Simulation summary

tetragonal BaTe₂ [I4/mcm], -1% biaxial strain parallel to (001) by PET-OMAD-S (machine-learned potential) (remark: without LO-TO splitting) -> highest zone-center phonon frequency 171 cm-1
AuCu3Sn4 [P2/m] by MACE-MPA-0 (machine-learned potential) (remark: without LO-TO splitting) -> highest zone-center phonon frequency 205 cm-1
InN, +1.5% biaxial strain parallel to (10-10) by GFN1-xTB (tight binding) (remark: without LO-TO splitting) -> highest zone-center phonon frequency 425 cm-1; vs experiment: InN (F-43m): highest zone-centre phonon = 457 cm⁻¹ (film, Raman scattering)
cubic GeAl₂O₄ [Fd-3m] by PBEsol (remark: without LO-TO splitting) -> highest zone-center phonon frequency 705 cm-1
NiAs-type NiTe [P63/mmc] by PBEsol (remark: without LO-TO splitting) -> highest zone-center phonon frequency 215 cm-1
tetragonal Pb₄SSe₃ [P4/mmm] by GFN1-xTB (tight binding) (remark: without LO-TO splitting) -> highest zone-center phonon frequency 232 cm-1
tetragonal InNaO [P4₂22] by MACE-MPA-0 (machine-learned potential) (remark: without LO-TO splitting) -> highest zone-center phonon frequency 405 cm-1
TaAlAs [C2] by PET-OMat-S (machine-learned potential) (remark: without LO-TO splitting) -> highest zone-center phonon frequency 383 cm-1
2H-WS2 [P63/mmc], +3% biaxial strain in the (0001) plane by GFN1-xTB (tight binding) (remark: without LO-TO splitting) -> highest zone-center phonon frequency 431 cm-1; vs experiment: unstrained WS2 (P63/mmc): highest zone-centre phonon = 438.3 cm⁻¹ (powder, 300 K, infrared reflectance)
tetragonal Pb₂HfTiO₆ [P4mm] by MACE-MPA-0 (machine-learned potential) (remark: without LO-TO splitting) -> highest zone-center phonon frequency 776 cm-1
rocksalt ScS, +0.75% biaxial strain parallel to (110) by r²SCAN (remark: without LO-TO splitting) -> highest zone-center phonon frequency 314 cm-1
orthorhombic InPb₂VO₆ [Amm2] by PET-MAD-S 1.6 (machine-learned potential) (remark: without LO-TO splitting) -> highest zone-center phonon frequency 841 cm-1
monoclinic Pt₃Ag₅ [Pm] by SevenNet-0 (machine-learned potential) (remark: without LO-TO splitting) -> highest zone-center phonon frequency 169 cm-1
rhombohedral ScGa₃B₃ [R3m] by MACE-MPA-0 (machine-learned potential) (remark: without LO-TO splitting) -> highest zone-center phonon frequency 923 cm-1
cubic RuSe₂ [Pa-3] by PET-OMat-S (machine-learned potential) (remark: without LO-TO splitting) -> highest zone-center phonon frequency 267 cm-1
trigonal Zn₂NBr [P3m1] by PBE+rVV10L (remark: without LO-TO splitting) -> highest zone-center phonon frequency 576 cm-1
tetragonal Pb₂Ru₂O₅ [P4/mmm] by MACE-MPA-0 (machine-learned potential) (remark: without LO-TO splitting) -> highest zone-center phonon frequency 613 cm-1
1T-PtSe₂, +2% biaxial strain parallel to (0001) by PBE+D3(BJ) (remark: without LO-TO splitting) -> highest zone-center phonon frequency 211 cm-1
tetragonal Sr₂SnRuO₆ [I4/m] by SevenNet-l3i5 (machine-learned potential) (remark: without LO-TO splitting) -> highest zone-center phonon frequency 705 cm-1
monoclinic LaTaO₄ [P2/c], +1% axial strain in the [001] direction by PBEsol (remark: without LO-TO splitting) -> highest zone-center phonon frequency 778 cm-1; vs experiment: unstrained LaTaO4 (P21/c): highest zone-centre phonon = 832 cm⁻¹ (polycrystal, 97.5% dense, infrared reflectivity fit)
rhombohedral ScBi₂FeO₆ [R3], +2.25% biaxial strain parallel to (0001) by PBEsol (remark: not the ground state; without LO-TO splitting) -> highest zone-center phonon frequency 606 cm-1
monoclinic InGaY₂N₄ [Pm] by MACE-MPA-0 (machine-learned potential) (remark: without LO-TO splitting) -> highest zone-center phonon frequency 582 cm-1
δ′-LiAl₃ [Pm-3m], +1.5% axial strain in the [111] direction by CHGNet 0.3.0 (machine-learned potential) (remark: without LO-TO splitting) -> highest zone-center phonon frequency 339 cm-1
tetragonal CdHgS₂ [P-4m2] by PBE+D3(BJ) (remark: without LO-TO splitting) -> highest zone-center phonon frequency 277 cm-1
orthorhombic HgMgSeTe [Pmm2], cell parameters taken from HgCdSeTe by PBE (remark: without LO-TO splitting) -> highest zone-center phonon frequency 238 cm-1
tetragonal SrHfO₃ [I4/mcm] by PBEsol (remark: without LO-TO splitting) -> highest zone-center phonon frequency 827 cm-1
Mg2ZnO3 [Immm], +3% biaxial strain in the (001) plane by PBEsol (remark: without LO-TO splitting) -> highest zone-center phonon frequency 472 cm-1
hcp Cu [P63/mmc] by EAM (force field) (remark: without LO-TO splitting) -> highest zone-center phonon frequency 255 cm-1
La2Si2O7 [Fd-3m] by PBE (remark: without LO-TO splitting) -> highest zone-center phonon frequency 651 cm-1
monoclinic SiGe [Pm], -3% axial strain in the [001] direction by GFN1-xTB (tight binding) (remark: without LO-TO splitting) -> highest zone-center phonon frequency 441 cm-1; vs experiment: Si0.5Ge0.5 (diamond-type random alloy, Fd-3m): highest zone-centre phonon = 490 cm⁻¹ (film, 300 K, Raman scattering)
orthorhombic BaSrTi₂O₆ [Pmm2] by PBEsol (remark: without LO-TO splitting) -> highest zone-center phonon frequency 762 cm-1
rocksalt AgCl [Fm-3m] by PBEsol (remark: without LO-TO splitting) -> highest zone-center phonon frequency 118 cm-1; vs experiment: highest zone-centre phonon = 105 cm⁻¹ (290 K, far-infrared reflection)